Formula; Space group; Case; Theory; Remark; Result; measured
WMoSe2Te2; P-6m2; (0001) in-plane biaxial strain of -2.4%; HSE06@PBE; -; theoretical lowest direct band-gap energy E_dir 1.362 eV; -
Cd7Sn; P4/mmm; -; MACE-MPA-0 (machine-learned potential); -; min. optical phonon freq. at Γ (imag. as negative) 15.82 1/cm; -
Ti2NbCN2; P3m1; -; PET-OMAD-S (machine-learned potential); -; V/N 9.9 A^3/atom; -
hexagonal close-packed Ir; -; (0001) in-plane biaxial strain of +2%; AM05+SOC; doubtful; average Fermi velocity 4.377 10⁵ m/s; -
Pb2TiSnO6; P4/mmm; -; LDA; -; V/N 12.5 A^3/atom; -
Rb2InCrF6; Fm-3m; -; PBE+U; -; ΔEf -2.86 eV per atom; -
BaLaNi2O6; P4/mmm; -; PBE; -; V/N 11.7 A^3/atom; -
rock-salt KF; -; +2% uniaxial deformation along [001]; PBEsol; -; CBM effective mass 0.54 m_e; -
B1 LaSe; -; at 3 GPa; PBE; -; "lattice parameter a 6.024 angstrom; ρ 6.619 g/cm³; average nearest-neighbor distance 3.012 angstrom; shortest La nearest-neighbour distance 3.012 angstrom; maximum distance from La to its first-shell neighbors 3.012 angstrom; (V − V0)/V0 -3.880 %"; LaSe (Fm-3m) at ambient pressure: a = 6.044 Å (diffraction)
HgZnSiSe4; I-4; -; HSE06; -; theoretical electronic band gap 2.13 eV; -
WMoO6; Pmma; -; rSCAN; doubtful; CBM effective mass 0.25 m_e; -
ordered Sn0.125Si0.875; P-43m; -; GW (G₀W₀@PBE); -; theoretical electronic band gap 0.69 eV; -
YScO3; R-3c; -; PBEsol; -; V/N 12.3 A^3/atom; -
MoTiV2O8; Cm; -; PBEsol; -; ΔEf -2.44 eV per atom; -
K3TaO8; I-42m; (001) in-plane biaxial strain of +0.75%; r²SCAN; without LO-TO splitting; highest optical phonon frequency at Γ 901 1/cm; unstrained K3TaO8 (I-42m): highest zone-centre phonon = 833 cm⁻¹ (powder, room-temperature Raman)
PbHfO3; Pnma; -; SevenNet-0 (machine-learned potential); -; ΔEf -2.61 eV per atom; -
VTaO4; I-4m2; without spin polarization; PBEsol; -; "N(E) within ~0.4 eV of EF 0.495 states/eV per atom; total energy referenced to the ferromagnetically initialised calculation 340.7 meV per V atom"; -
Rb2Ge2H5Br; P4/mmm; -; PBE; doubtful; N(E) within ~0.2 eV of EF 0.047 states/eV per atom; -
Ni; Fd-3m; at 4.5 GPa; MEAM (force field); -; enthalpy referenced to the hcp (A3) phase 395.8 meV/atom; -
WTiO4; Pmn21; -; PBEsol; -; N(E) within ~0.4 eV of EF 0.429 states/eV per atom; -
CdScGaC2; P-4m2; -; SevenNet-0 (machine-learned potential); -; ΔEf 0.66 eV per atom; -
TiSnS2Se2; -; two-dimensional crystal, using the HfSnS2Se2 cell parameters; HSE06; -; theoretical electronic band gap 0.00 eV; -
ZrSi2O6; C2; -; PBEsol; -; "ρ 2.889 g/cm³; average nearest-neighbor distance 1.658 angstrom; lattice parameter a 9.897 angstrom; lattice parameter b 4.886 angstrom; unit-cell parameter c 5.791 angstrom; lattice angle β of the conventional cell 92.22 degrees"; -
In2GaAlO4; P-3m1; -; PBEsol; without LO-TO splitting; highest optical phonon frequency at Γ 697 1/cm; -